rVV10 gives C6H8N10O10 (No. 2) ((001) biaxial strain, ε = +0.5%) a volume per atom of 10.0 Å³/atom. Experiment gives unstrained C6H8N10O10 (P-1) a volume of 10.11 Å³/atom (173 K, diffraction). r2SCAN predicts that Lu3N2Sn2Ti (No. 156) has a DOS within ~0.2 eV of E_F of 0.401 states/eV per atom, a Hill shear modulus of 75.45 GPa, a Hill Young's modulus E_H of 186.7 GPa, a C11 of 211.6 GPa, a C12 of 68.45 GPa and a C13 of 67.22 GPa. r2SCAN predicts that AgInO8S2 (No. 12) has a formation energy per atom of -1.46 eV/atom. HSE06 predicts that MoO8PbTl2W (No. 160) has a calculated minimum direct energy gap of 4.703 eV. BEEF-vdW gives Sc2MnCuSi4 (Amm2) (-2.4% biaxial strain in the (001) plane) a volume per atom of 14.1 Å³/atom. PBEsol gives BaPdSb2 (No. 63) a formation energy per atom of -0.84 eV/atom. PET-MAD-S 1.6 (machine-learned potential) predicts that AgAlBr3I (No. 1) has an incompressibility of 8 GPa. PBEsol gives GeHfSiW (No. 11) a DOS within ~0.2 eV of E_F of 0.428 states/eV per atom. rVV10 gives C20H20F6O4PS12 (No. 2) (uniaxial [010] strain of +0.75%) a DOS within ~0.4 eV of E_F of 0.068 states/eV per atom. HSE06 gives Ir3Se2Te4 (No. 12) (uniaxial [100] strain of +0.75%) a calculated bandgap energy of 0.00 eV. PET-OMat-S (machine-learned potential) gives Be4FeSi (No. 216) a formation energy per atom of -0.25 eV/atom. rSCAN gives BIn3P4 (No. 160) (remark: doubtful: the gap is so narrow that the bands may be crossed or inverted) a calculated bandgap energy of 0.03 eV. PET-OMAD-S (machine-learned potential) gives GeO6Si2 (No. 21) ((001) biaxial strain, ε = +0.8%) a strain energy of 0.672 meV/atom and an average in-plane stress (tensile positive) of 0.913 GPa. MACE-MPA-0 (machine-learned potential) predicts that CdFe2Ti (No. 123) has a volume per atom of 14.4 Å³/atom. r2SCAN gives MoS8Sn2Zr (No. 12) a volume per atom of 23.3 Å³/atom. MACE-MPA-0 (machine-learned potential) gives BPRu2Y (No. 63) a formation energy per atom of -0.73 eV/atom. HSE06 predicts that Be2NaP3Zn2 (No. 160) (R3m-type order, 67% pairs of dissimilar atoms) has a median energy of optical transitions of 5.319 eV and an energy relative to the R-3m ordering with 67% unlike pairs of -35.39 meV/atom. MACE-MPA-0 (machine-learned potential) predicts that Ca2Ir3Pb (No. 166) has a lowest optical-branch frequency at the BZ center (negative for an imaginary mode) of 29.92 cm^-1. PBEsol predicts that alpha-Cr2Ti (+2.4% strain along [111], no Poisson relaxation) has a strain energy of 7.115 meV/atom and a uniaxial tensile stress (negative in compression) of 7.479 GPa. PET-OMat-S (machine-learned potential) gives CrIr2Mo (No. 10) an incompressibility of 284 GPa. HSE06 gives As4HfNi4Zr2 (No. 6) a calculated bandgap energy of 0.00 eV. PBEsol predicts that Ir4Pt6Ni2CuAu3 (P1) has a formation energy per atom of 0.08 eV/atom. PBEsol+DMFT gives Cr2Fe3Sn3 (No. 47) a largest paramagnetic-state d-shell local moment at long times of 2.891 μ_B and a maximum equal-time d-shell moment of 3.314 μ_B. HSE06 predicts that AgSnSr (No. 187) (remark: doubtful) has a mean Fermi velocity ⟨v_F⟩ of 9.674 10⁵ m/s. PBEsol gives O5TaV (No. 26) ((001) biaxial strain, ε = +4.5%) (remark: doubtful) a direction-averaged hole mass m_h (harmonic mean) of 5.147 m₀. PET-OMat-S (machine-learned potential) predicts that V3W2 (C2/m) has a Hill shear modulus of 53.50 GPa, a Hill Young's modulus E_H of 148.4 GPa, a Voigt-Reuss-Hill Poisson ratio ν_VRH of 0.387, a longitudinal acoustic velocity (polycrystalline average) of 4.936 km/s, an aggregate shear-wave velocity V_S of 2.120 km/s and a Debye temperature from elastic constants of 292.3 K. SevenNet-0 (machine-learned potential) predicts that Sr2HfPbO6 (R3) has a formation energy per atom of -2.58 eV/atom. r2SCAN predicts that Au3FeTi4 (No. 123) has a volume per atom of 15.8 Å³/atom. r2SCAN predicts that InGa4P4Sb (Imm2) (-2% biaxial strain in the (001) plane) has a calculated bandgap energy of 0.35 eV. mBEEF predicts that B4Fe4La2Rh (No. 69) (remark: doubtful: it includes the strain energy of another functional's geometry) has a formation energy per atom of -0.33 eV/atom. PET-OMat-S (machine-learned potential) gives CsF6Tc (No. 166) ((0001) biaxial strain, ε = +3%) a volume per atom of 20.8 Å³/atom. HSE03 predicts that Ag2CdS3SiTe (No. 8) ((001) biaxial strain, ε = +0.8%) has a calculated bandgap energy of 1.32 eV.